First-principles data

- Nb1 Pt3 (I4/mmm): optB88-vdW mean atomic volume 16.1 Å^3/atom; vs experiment: Nb1 Pt3 (P21/m): volume 15.35 Å³/atom (diffraction)
- Ti2Rh4Ni2B (I4/mmm): PBEsol+SOC electronic DOS in a window of about ±0.2 eV centered on the Fermi energy 0.656 states/eV per atom
- Bi1 Na1 S1 Te1 (R3m): DD-RSH-CAM calculated smallest valence-to-conduction band gap at the same k-point 2.165 eV
- Cs1 Nb1 Te4 Tl2 (I-42m): mBEEF calculated band-gap energy 1.94 eV
- Cu2 Mg1 Sc1 (Fm-3m), biaxial ε∥ = -2%, (111) plane: OFR2 electronic DOS in a window of about ±0.2 eV centered on the Fermi energy 0.643 states/eV per atom, average Fermi velocity 5.121 10⁵ m/s, strain energy per atom 8.746 meV per atom, average in-plane normal stress (+ tensile, − compressive) -4.061 GPa
- Ca1 O8 Sr1 W2 (I-4): r2SCAN+D3(BJ) E_f -2.89 eV atom⁻¹
- Cl6 Na2 Rb1 Rh1 (R3): hybrid DFT (HSE06) mean atomic volume 27.9 Å^3/atom
- C4 Ta1 V2 W1 (P2/m): OFR2 electronic DOS in a window of about ±0.2 eV centered on the Fermi energy 0.463 states/eV per atom